* ordered SiSe0.5S1.5 in Cm: r²SCAN+rVV10 average volume per atom 25 Å³ per atom
* rocksalt HoSe: r2SCAN average volume per atom 23 Å³ per atom; vs expt.: volume = 22.91 Å³/atom (diffraction)
* Ga0.625Mo0.375P in F-43m, random solid solution: r2SCAN (remark: The cell didn't keep the structure that is given, since its atoms lie 0.36 Å (rms) from their sites, so its values are those of a distorted form) average volume per atom 20 Å³ per atom
* ZnNi2O3(O2) in C2/m: r²SCAN+U average volume per atom 13 Å³ per atom
* Ruddlesden–Popper Sr3V2O7: r²SCAN+U average volume per atom 13 Å³ per atom
* Nb0.733Ni0.267B in Cmcm, random alloy: r2SCAN average volume per atom 11 Å³ per atom
* V0.75Fe2.25Se4 in C2/m, random alloy: r2SCAN average volume per atom 19 Å³ per atom
* Cd0.938Ti0.062S in P63mc, random solid solution: r²SCAN+rVV10 average volume per atom 25 Å³ per atom
* Fe2.25Cu0.75Sn in P63/mmc, random solid solution: r2SCAN average volume per atom 14 Å³ per atom
* A-site-ordered perovskite SrCu3Ru4O12: r2SCAN average volume per atom 10 Å³ per atom
* VMoTe4 in Cm: r²SCAN+rVV10 average volume per atom 25 Å³ per atom
* Ba4Mn3O10 in Cmce: r²SCAN+U average volume per atom 14 Å³ per atom
* SnTeSe in C2/m: r²SCAN+rVV10 average volume per atom 30 Å³ per atom
* Pt0.762Ti0.238Se2 in P-3m1, random solid solution: r²SCAN+rVV10 average volume per atom 22 Å³ per atom
* AgCrF6 in P-1: r²SCAN+U+rVV10 average volume per atom 12 Å³ per atom
* Gd3GaO6 in Cmc21: r2SCAN average volume per atom 14 Å³ per atom; vs expt.: volume = 13.89 Å³/atom (diffraction)
* Ba2Sn3O8 in C2/m: r2SCAN average volume per atom 16 Å³ per atom
* Pd0.75Rh0.25Si in Pnma, random solid solution: r2SCAN average volume per atom 14 Å³ per atom
* SrZnSi in P63/mmc: r2SCAN average volume per atom 24 Å³ per atom
* Ni0.375Zn0.625WO4 in P2/c, random solid solution: r²SCAN+U average volume per atom 11 Å³ per atom
* RuSi4P4 in P1: r2SCAN average volume per atom 17 Å³ per atom
* Cu2ZnSi0.667Ge0.333Te4 in I-42m, random solid solution: r²SCAN+rVV10 average volume per atom 26 Å³ per atom
* TiNb4S8 in P63/mmc: r2SCAN average volume per atom 18 Å³ per atom
* ordered BaZr0.25Ti0.75O3 in R-3m: r2SCAN average volume per atom 14 Å³ per atom